Computed values

- Mo2W2Se5Te3 (Cm, no. 8), W_i^0 defect, 24-atom cell, μ_i = μ_i(pure element): SevenNet-l3i5 (machine-learned potential) (remark: doubtful: it includes the strain energy of another functional's geometry) formation energy 3.2 eV
- PtAgIrAu3 (P4mm): r2SCAN meta-GGA theoretical E_gap 0.0 eV
- AlGaIn2As3N (Pm, no. 6): MACE-MPA-0 (machine-learned potential) formation energy -0.3 eV per atom
- eta-Hf3N2 (R-3m, no. 166): DFT (PBE) DOS within ~0.4 eV of E_F 0.364 states/eV per atom
- Ga2InAs2Sb (P3m1, no. 156), (11-20)-oriented surface, 4.2 Å thick: DFT-LDA electron affinity 3.9 eV
- CdPbSe2 (P3m1, no. 156), Va_Se^0 defect (site 2 of 4), 32-atom cell, μ_i = μ_i(pure element): PET-MAD-S 1.6 (machine-learned potential) (remark: doubtful: it includes the strain energy of another functional's geometry) formation energy 2.7 eV
- SnZnO3 (C2/m, no. 12): SCAN theoretical E_gap 1.9 eV; vs experiment: SnZnO3 (R-3): optical gap 3.7 eV (at an unstated temperature, by optical absorption)
- rock-salt LiBr (Fm-3m), (001) surface, 16.5 Å film: r2SCAN meta-GGA theoretical E_gap 5.8 eV; vs experiment: bulk LiBr (NaCl structure, Fm-3m): band gap 7.6 eV
- Sn3Pb2SrO6, freestanding sheet: WC (remark: doubtful) VBM depth below vacuum 3.1 eV
- ZrTiCN (P4/mmm, no. 123), (110)-oriented surface, 4.5 Å thick: DFT-LDA DOS within ~0.2 eV of E_F 0.372 states/eV per atom
- CdO, (001) surface slab, thickness: approx. 12 Å: PBE+D3 (remark: doubtful) DOS within ~0.2 eV of E_F 0.053 states/eV per atom
- CdAgSb3 (I4mm, no. 107), freestanding sheet, 1-layer: r2SCAN+SOC DOS within ~0.2 eV of E_F 0.383 states/eV per atom
- HfTiB4 (P6/mmm), neutral B vacancy, 24-atom cell: DFT (PBEsol) DOS within ~0.4 eV of E_F 0.250 states/eV per atom
- MgZn5S3Se3 (P3m1): MS2 theoretical maximum gap around the Fermi energy 2.039 eV, theoretical energy gap between occupied and unoccupied states 2.039 eV
- RhMo (R-3m, no. 166), Rh_Mo^0 defect, -1% biaxial strain in the (0001) plane (cubic {111}), 32-atom supercell: WC DOS within ~0.4 eV of E_F 0.966 states/eV per atom
- NaRbHI (P4mm, no. 99), (110)-oriented surface, 12.3 Å thick: AM05 surface energy γ 0.1 J m-2
- In2MgSe4 (R-3m, no. 166), freestanding sheet, 2-layer: PBE+D3(BJ) CBM effective mass 0.12 m₀
- NiPdSi (P31m, no. 157), Ni_Pd^0 defect, periodic cell with 27 atoms: r2SCAN meta-GGA DOS within ~0.4 eV of E_F 0.223 states/eV per atom
- VWS4 (C2/m, no. 12), freestanding sheet, 2-layer: r2SCAN+D3(BJ)-ATM DOS within ~0.2 eV of E_F 0.435 states/eV per atom
- 3R-InSe, freestanding sheet, 3-layer: PBE+D3(BJ) cleaving energy 0.3 J m-2
- CdAs (Pbca, no. 61), (010)-oriented surface, 7.8 Å thick: DFT (PBEsol) average nearest-neighbor distance 2.551 Å, vertical distance between the film's topmost and bottommost nuclei 5.488 Å, minimum atomic pair distance r_min 2.477 Å
- Fe2MgO4 (I4_1/amd, no. 141), Fe_Mg^0 defect, periodic cell with 28 atoms: HSE03 theoretical maximum gap around the Fermi energy 1.533 eV, theoretical energy gap between occupied and unoccupied states 0.000 eV, total spin moment m_s of the cell 4 μB, largest atomic spin magnetic moment 4.200 μB
- Ta2Nb4C3 (Cm), Hf substituting for Ta (site 2 of 2), 1 in 6: DFT (PBE) DOS within ~0.4 eV of E_F 0.453 states/eV per atom
- SiAsPO7 (P21): r2SCAN meta-GGA theoretical E_gap 4.0 eV
- NiTiGe (Pnma, no. 62), (010)-oriented surface, 5.6 Å thick: DFT (PBEsol) average nearest-neighbor distance 2.393 Å, vertical distance between the film's topmost and bottommost nuclei 4.240 Å, minimum atomic pair distance r_min 2.311 Å
- Bi2CoMnSb2 (Pm, no. 6): DFT (PBE) theoretical E_gap 0.0 eV
- D019 WIr3 (P63/mmc): rev-vdW-DF2 (remark: doubtful) DOS within ~0.2 eV of E_F 0.614 states/eV per atom
- Sn3SeTe2 (P-3m1, no. 164), (10-10)-oriented surface, 15.1 Å thick: DFT (PBEsol) (remark: doubtful: the gap is so narrow that the bands may be crossed or inverted) theoretical E_gap 0.1 eV
- HfZr5CN5 (Cm): DFT (PBEsol) average volume per atom 12 Å3/atom
- Pt2SSe3 (Cm): r2SCAN+D3(BJ) DOS within ~0.2 eV of E_F 0.072 states/eV per atom
- WSO6 (R-3, no. 148): DFT (PBE) speed of sound (shear waves, polycrystal) 4.722 km s⁻¹, Debye temperature from elastic constants 706.2 K
- pyrochlore In2Ge2O7, Pb_In defect, sublattice concentration 1/8: DFT (PBE) (remark: doubtful) total spin moment m_s of the cell 0.106 μB, largest atomic spin magnetic moment 0.027 μB